DFT results

Calculations on substitutional boron on the carbon site in Ti₃C₂Si MAX phase (1 in 16) with HSE06 yield a mean density of states in a window of roughly ±0.4 eV centred on E_F of 0.243 states/eV per atom. In experiments on undoped InSe (P-6m2), the band gap is 1.31 eV (4 K, near-band-edge photoluminescence peak). Calculations on substitutional aluminum on the indium site (site 2 of 2) in epsilon-InSe (1 in 16) with HSE06+D3(BJ) yield a computed maximum gap around the Fermi energy of 1.239 eV and a computed E_LUMO − E_HOMO of 1.239 eV. With SevenNet-l3i5 (machine-learned potential), we obtain for the (0001) surface of RbMo3Se3 (P63/m) (11.2 Å film) a surface formation energy of 0.66 J/m^2. Calculations on substitutional germanium on the carbon site in tetragonal YbNi₂B₂C (I4/mmm) (1 in 5) with OFR2 (remark: doubtful: it includes the strain energy of another functional's geometry) yield a ΔE_sub of 2.41 eV. Calculations on the (101̄1) face of trigonal TaNi₂P₂ (tantalum nickel phosphide) (P3̄m1) (13.8 Å film) with HSE06 yield a workfunction of 4.55 eV. With SOGGA, we obtain for substitutional gallium on the boron site in β-WB (1 in 14) a mean density of states in a window of roughly ±0.4 eV centred on E_F of 0.379 states/eV per atom. With WC, we obtain for tetragonal La-Au-Al-Ga compound LaAuAlGa₅ (P4mm) a mean density of states in a window of roughly ±0.4 eV centred on E_F of 0.286 states/eV per atom. With HSE06, we obtain for orthorhombic Cu-Zn-Al compound CuZn₂Al (100) (Pmmn) (6.4 Å film) a mean density of states in a window of roughly ±0.2 eV centred on E_F of 0.254 states/eV per atom.